DFT results

compound; symmetry; case; measured; method; result
potassium pentafluoroaluminate (K2AlF5); P4/mmm; -; -; DFT-HSE06; calculated band gap E_g 8.66 eV
BaBePH; P3m1; -; -; derived from diffusion Monte Carlo on cohesion (with LDA's fixed nodes, against r2SCAN); decrease in cohesive energy E_coh with diffusion Monte Carlo (DMC) 0.17 eV atom⁻¹
zinc imide (ZnNH); Pmn21; -; -; derived from G0W0 with the Wannier-Mott model (from r2SCAN); calculated absolute deviation of the optical gap from 3.1 eV 0.99 eV
alpha-GeSe; Pnma; -; density 5.56 g/cm³ (orthorhombic), cohesive energy 642 kJ/mol (heats of formation); r2SCAN+rVV10; "ρ 5.32 g/cm³; E_compound − E_competing phases 29 meV/atom; energy of cohesion 3.59 eV atom⁻¹"
γ-manganese dioxide; C2/m; compare: elements; "volume 9.73 Å³/atom (diffraction); MnO2 (pyrolusite, P42/mnm): formation enthalpy -520.03 kJ/mol (298 K)"; RPBE; "GGA-RPBE atomic volume 10.18 Å^3/atom; RPBE formation energy -1.540 eV atom⁻¹; maximum local magnetic moment (RPBE) 2.41 μ_B"
gamma-SrRh2As2; -; -; -; DFT-PBE; E_f -0.79 eV atom⁻¹
Mg2Mn2Ta2O9; P-3c1; -; -; r2SCAN+U; calculated band gap E_g 3.36 eV
Ca3La2Sb4; P63/mcm; -; -; r2SCAN+rVV10; cell volume per atom 33.1 Å^3/atom